Calculated properties

| compound | space group | case | functional | remark | result | expt. |
|---|---|---|---|---|---|---|
| Cl3HgTl | #62 | - | vdW-DF3-opt2 | - | atomic volume 27 Å^3/atom | - |
| HfB2O5 | P21/c | - | revPBE | - | c33 406 GPa; c44 140 GPa; c66 111 GPa | - |
| Pb4FeSb6S14 | P21/c | - | PBE0 | - | shear modulus (isotropic average) 12.1 GPa; isotropic modulus of elasticity E 31.0 GPa; isotropic transverse contraction ratio 0.282; c11 38.1 GPa; c12 14.9 GPa; c13 25.4 GPa | - |
| Rh2Si | #62 | - | OFR2 | - | spin contribution to the Rh magnetic moment 0.00 μ_B | - |
| manganese tetraboride | #14 | - | vdW-DF-cx | - | shear modulus (isotropic average) 241 GPa; isotropic modulus of elasticity E 561 GPa; isotropic transverse contraction ratio 0.164; c11 529 GPa; c12 90.2 GPa; c13 107 GPa | - |
| thulium nickel borocarbide | #139 | - | optB86b-vdW | 4f moments left out | net spin moment 0.0 Bohr magnetons per atom | - |
| lithium perchlorate | #62 | - | HSEsol | - | calculated min. direct gap 8.60 eV | - |
| B31 rhodium monogermanide | - | - | PBE | - | unit cell dimension a 5.720 Å; lattice parameter b 3.334 Å; length of lattice vector c 6.496 Å | a = 5.704, b = 3.215, c = 6.504 Å (orthorhombic MnP-type, Pnma setting, single crystal X-ray diffraction, on the paper's own axes) |
| fluorite cadmium difluoride | - | - | r2SCANh | - | T_D 336 K | Debye temperature = 328 K |
| AlB2-type scandium diboride | - | - | revPBE | - | E_f -0.8 eV/atom | formation enthalpy = -63.3 kcal/mol, or -0.915 eV/atom (298 K) |
| Cs2Cd3Te4 | Ibam | on the r2SCAN+rVV10 structure | r2SCAN0 | - | calculated electronic band gap 3.4 eV | band gap = 2.45 eV (direct) |
| vacancy-ordered double perovskite rubidium hexabromotellurate(IV) | - | on the r2SCAN+rVV10 structure | G0W0@HSE06 | - | calculated min. direct gap 3.80 eV | - |
| cobalt triantimonide skutterudite | - | - | r2SCAN+D4 | - | shear modulus (isotropic average) 67.4 GPa; isotropic modulus of elasticity E 164 GPa; isotropic transverse contraction ratio 0.214; c11 207 GPa; c12 39.5 GPa; c13 39.5 GPa | shear modulus = 57 GPa (skutterudite, 298 K, 95% dense), Young's modulus = 136 GPa (skutterudite, 298 K, 99% dense), Poisson's ratio = 0.22 |
| CsTe3TmZn | #63 | - | r2SCAN+D4 | - | unit cell dimension a 4.358 Å; lattice parameter b 16.933 Å; length of lattice vector c 11.542 Å | a = 4.347, b = 16.712, c = 11.516 Å (153 K, diffraction, on the paper's own axes) |
| rock-salt magnesium monosulfide | #225 | - | RPBE | of the electrons alone, at long wavelengths | optical index n 2.30; n_max − n_min 0.000 | refractive index = 2.272 (halite type, at 589 nm) |
| RbSb | P212121 | - | r2SCAN+D3 | - | atomic volume 42 Å^3/atom | volume = 42.17 Å³/atom (diffraction) |
| tetragonal barium dioxide | - | - | HSE06+D3 | - | calculated electronic band gap 3.7 eV | - |
| delafossite copper aluminum dioxide | #166 | - | B3LYP | - | atomic volume 10 Å^3/atom | volume = 10.04 Å³/atom (diffraction) |
| LiO8W2Yb | #13 | - | RPBE | - | E_f -2.3 eV/atom | - |
| In2O16Rb2Te6 | #2 | - | r2SCANh | - | atomic volume 18 Å^3/atom | volume = 17.27 Å³/atom (298 K, diffraction) |
| B1 strontium monoselenide | - | - | r2SCAN+D3 | - | highest Γ-point phonon frequency including LO-TO splitting 206 cm^-1; LO(Γ) frequency 206 cm^-1 | zone-centre LO phonon = 201 cm⁻¹ |
| CdCsSe3Y | #63 | - | PBE | - | atomic volume 33 Å^3/atom | volume = 30.91 Å³/atom (153 K, diffraction) |
| bismoclite (bismuth(III) oxychloride) | - | - | HSE06 | - | unit cell dimension a 3.871 Å; length of lattice vector c 7.933 Å | a = 3.887, c = 7.354 Å (bismoclite) |
| tetragonal dimanganese boride | - | - | HSE06+D3 | - | net spin moment 2.3 Bohr magnetons per atom | - |